Computed values

| formula | symmetry | case | theory | remark | result | experiment |
|---|---|---|---|---|---|---|
| orthorhombic NiPtIr2Si4 | #38 | (010) plane strained biaxially by -1.2% | PBEsol | - | maximum first-shell bond length around iridium 2.505 angstrom; strain component in the direction normal to (010) 1.755 % | - |
| cubic SnPdCu2 | #225 | - | PET-OMat-S (machine-learned potential) | - | stiffness matrix element C11 112.4 GPa; stiffness matrix element C12 124.0 GPa; stiffness matrix element C44 62.79 GPa | - |
| RuBiO3 | Pm-3m | - | LAK | - | density of states N(E) averaged over approximately EF ± 0.2 eV 0.570 states/eV per atom; spin polarisation in the vicinity of the Fermi level -81.59 %; maximum spin magnetic moment on a single atom 0.865 Bohr magnetons | - |
| monoclinic SnSi3O8 | #12 | uniaxially strained by -3% along [010], zero transverse strain | PBEsol | - | average nearest-neighbour interatomic distance 1.779 angstrom; minimum first-shell coordination distance d_min of Si 1.738 angstrom; maximum first-shell bond length around silicon 1.887 angstrom | - |
| orthorhombic WHf2TaO8 | #35 | - | SevenNet-l3i5 (machine-learned potential) | - | bulk modulus B 211 GPa | - |
| rhombohedral ZrTiSe4 | #166 | at 10 GPa | r2SCAN | - | unit-cell edge length a 4.809 angstrom; c lattice constant 34.31 angstrom; crystal density 6.595 g/cm³; average nearest-neighbour interatomic distance 2.569 angstrom; first-shell ⟨d⟩ at the Se site 2.967 angstrom | - |
| TiVO3 | R3c | - | LDA | not the ground state | atomic volume 9.6 Å3/atom | - |
| B11 CuTi | - | at 16 GPa | LDA | - | theoretical band gap 0.00 eV | - |
| Hf2Co12P7 | P-6 | - | SevenNet-0 (machine-learned potential) | - | enthalpy of formation -0.81 eV per atom | - |
| orthorhombic InBN2 | #35 | - | LDA | doubtful: it includes the strain energy of another functional's geometry | enthalpy of formation -0.15 eV per atom | - |
| wurtzite InN | #186 | (0001) plane strained biaxially by -1.5% | MACE-MPA-0 (machine-learned potential) | - | atomic volume 15.9 Å3/atom | unstrained InN (P63mc): volume 15.39 Å³/atom (diffraction) |
| rhombohedral LiHNb2O6 | #146 | at 3 GPa | PBEsol | - | unit-cell edge length a 4.819 angstrom; c lattice constant 14.07 angstrom; crystal density 5.102 g/cm³; average nearest-neighbour interatomic distance 1.731 angstrom; minimum first-shell coordination distance d_min of Nb 1.861 angstrom; maximum first-shell bond length around niobium 2.042 angstrom | - |
| MoWS4 | - | two-dimensional structure, ε_biax = +1% in plane | LDA | - | E_vac − E_VBM 6.09 eV | - |
| NbWCo6 | P-6m2 | no spin | LDA | doubtful: it includes the strain energy of another functional's geometry | ΔE vs. the FM-initialized calculation -4.65 meV per Co atom | - |
| ZrI2 | - | two-dimensional structure | LDA | - | E_vac − E_VBM 4.29 eV | - |
| tetragonal GePbCSn | #115 | - | PET-OMat-S (machine-learned potential) | without LO-TO splitting | highest-frequency Γ mode without LO–TO splitting 448 cm-1 | - |
| cubic Al2Ni6Nd3 | #229 | - | PBE | - | unit-cell edge length a 9.070 angstrom | - |
| hexagonal CdCsBr3 | - | uniaxially strained by +0.5% along [0001] | PBEsol | without LO-TO splitting | highest-frequency Γ mode without LO–TO splitting 182 cm-1 | - |
| monoclinic NbZrTi2Si4 | #6 | - | PBE | - | avg. NN distance at the Nb site (7 neighbors) 2.714 angstrom | - |
| tetragonal VZrSr2O6 | #123 | (001) plane strained biaxially by +4.5% | PET-OMat-S (machine-learned potential) | - | atomic volume 14.0 Å3/atom | - |
| Li2NbBiO6 | R3 | - | HSE06@PBE | - | theoretical band gap 1.46 eV | - |
| cubic SiIn | #221 | - | LDA | doubtful: it includes the strain energy of another functional's geometry | relative energy vs. the I-4m2 polymorph 95.41 meV atom⁻¹ | - |
| trigonal B3NAsSb | #156 | - | PBEsol | doubtful: the result may have an error that comes from the set-up or the analysis | first-shell ⟨d⟩ at the B site 2.002 angstrom | - |
| monoclinic TiHfO4 | #5 | (001) plane strained biaxially by -2% | B3LYP | - | theoretical band gap 4.24 eV | TiHfO4 (orthorhombic, Pbcn): optical gap 3.42 eV (film, annealed, indirect allowed transition, XPS Hf:Ti 0.38:0.62, optical absorption) |
| trigonal VSn2Te3S2Se | #156 | - | LDA | - | DOS at EF 0.680 states/eV per atom; spin polarisation in the vicinity of the Fermi level 46.40 %; maximum spin magnetic moment on a single atom 1.191 Bohr magnetons | - |
| zinc-blende InAs | F-43m | -1% biaxial strain in the (001) plane | PBEsol | - | strain energy 1.271 meV atom⁻¹; mean in-plane stress (negative in compression) -0.745 GPa | - |
| Y2InN3 | P-3m1 | +2% uniaxial strain along [0001] | HSE06@PBE | - | theoretical lowest direct band-gap energy E_dir 1.864 eV | - |
| orthorhombic GeSiO4 | #65 | uniaxially strained by +1% along [010] | optB88-vdW | - | frequency of the lowest Γ-point optical mode (negative values denote imaginary frequencies) 188.9 cm-1 | - |
| Sr2ZrGeS6 | P-3m1 | - | PBE | - | theoretical lowest direct band-gap energy E_dir 0.146 eV | - |
| monoclinic WSnAl2O8 | #8 | - | PBE | doubtful | harmonic average of the effective mass of holes over crystal directions 5.686 m_0 | - |
| chalcopyrite InCuSe2 | - | (001) plane strained biaxially by +1% | PBEsol | - | unit-cell edge length a 5.825 angstrom; c lattice constant 11.45 angstrom; crystal density 5.749 g/cm³; average nearest-neighbour interatomic distance 2.457 angstrom; minimum first-shell coordination distance d_min of In 2.624 angstrom; maximum first-shell bond length around indium 2.624 angstrom | unstrained InCuSe2 (chalcopyrite, I-42d): a = 5.8, c = 11.5 Å, density 5.77 g/cm³ |
| O1-NiO2 | P-3m1 | - | PBE+D3(BJ) | - | bulk modulus B 66 GPa | - |